Calculated properties

Q: What does DFT-PBEsol give for β-W (+0.5% uniaxial strain along [110])?
A: The mean atomic volume is 16.0 Å³ per atom.
Experimentally, unstrained W (Pm-3n) has a volume of 16.42 Å³/atom (diffraction).

Q: What does DFT-PBEsol give for SrPd2SiP (space group I4mm)?
A: The mean atomic volume is 17.5 Å³ per atom.

Task: estimate the PET-MAD-S 1.6 (machine-learned potential) result for Cu2HgGeSSe3 (space group Cm).
Answer: mean atomic volume 22.4 Å³ per atom

Q: What does BEEF-vdW give for Ni6GeSi2 (space group P-6)?
A: The mean atomic volume is 11.5 Å³ per atom.

Q: What does DFT-PBEsol give for WFe4 (space group I4/mmm)?
A: The mean atomic volume is 11.9 Å³ per atom.

Task: estimate the GFN1-xTB (tight binding) result for WMo2S2Se4 (space group Cm).
Answer: mean atomic volume 18.6 Å³ per atom

Task: estimate the DFT-PBEsol result for TaIr2In (space group Fm-3m).
Answer: mean atomic volume 16.3 Å³ per atom

Q: What does DFT-r2SCAN give for LaCu2GaGe (space group I4mm)?
A: The mean atomic volume is 18.2 Å³ per atom.

Q: What does DFT-HSE06 give for Sr3MoO6 (space group C2/m)?
A: The mean atomic volume is 14.8 Å³ per atom.

Task: estimate the DFT-r2SCAN result for K3SeO4H (space group P-43m).
Answer: mean atomic volume 19.3 Å³ per atom

Task: estimate the DFT-r2SCAN result for ScSbSe (space group I4/mmm).
Answer: mean atomic volume 23.1 Å³ per atom

Task: estimate the DFT-PBEsol result for NbWRhAl (space group P4mm).
Answer: mean atomic volume 15.3 Å³ per atom

Q: What does GFN1-xTB (tight binding) give for zinc-blende GaN (space group F-43m) (+0.75% uniaxial strain along [111])?
A: The mean atomic volume is 13.0 Å³ per atom.
In the lab, unstrained GaN (P63mc) shows a volume of 11.52 Å³/atom (diffraction).

Task: estimate the HSEsol result for Ti3AlC (space group Pm-3m) (+2.25% uniaxial strain along [110]).
Answer: mean atomic volume 14.2 Å³ per atom

Q: What does DFT-HSE06 give for Ag2ZnSnS4 (space group I-42m)?
A: The mean atomic volume is 23.2 Å³ per atom.

Q: What does DFT-r2SCAN give for SnSi2Ge3N8 (space group Pm)?
A: The mean atomic volume is 12.3 Å³ per atom.

Q: What does BEEF-vdW give for cubic CsK2Sb (-1% biaxial strain in the (001) plane)?
A: The mean atomic volume is 43.1 Å³ per atom.

Q: What does rev-vdW-DF2 give for Ge3S4Se2 (space group C2/m)?
A: The mean atomic volume is 21.3 Å³ per atom.

Task: estimate the DFT-r2SCAN result for CaCdSe2 (space group R-3m).
Answer: mean atomic volume 24.7 Å³ per atom

Q: What does DFT-r2SCAN give for In2Al3AsP4 (space group R3m)?
A: The mean atomic volume is 23.0 Å³ per atom.

Task: estimate the DFT-PBEsol result for Cd6TiO8 (space group Fm-3m).
Answer: mean atomic volume 13.4 Å³ per atom

Q: What does DFT-PBEsol give for In4BAs5 (space group I-4)?
A: The mean atomic volume is 24.4 Å³ per atom.

Task: estimate the DFT-HSE06 result for Ag2CuTaTe4 (space group P-42m) (at 1.5 GPa).
Answer: mean atomic volume 29.8 Å³ per atom

Task: estimate the DFT (LDA) result for Al6P2AsSb3 (space group P3m1).
Answer: mean atomic volume 24.4 Å³ per atom